Compound; Space group; Case; Theory; Result; measured
PtSeTe; P-3m1; -2.25% [1-100] uniaxial strain; rVV10; mean atomic volume 23.9 Å³ per atom; -
LiTaIrIn; F-43m; constrained to the LiTaIrAl lattice; hybrid DFT (HSE06); calculated E_g^dir 2.088 eV; -
As4SOSe4; Cm; -; r²SCAN+D3(BJ); "D_calc 4.770 g/cc; average nearest-neighbor distance 2.274 angstrom; a-axis lattice constant 14.01 angstrom; b 3.610 angstrom; cell length c 9.249 angstrom; conventional unit-cell parameter β 98.91 deg"; -
rutile-type ZrO2; P42/mnm; at 2 gigapascals; SCAN; mean atomic volume 12.7 Å³ per atom; ZrO2 (P21/c) at ambient pressure: volume 11.74 Å³/atom (diffraction)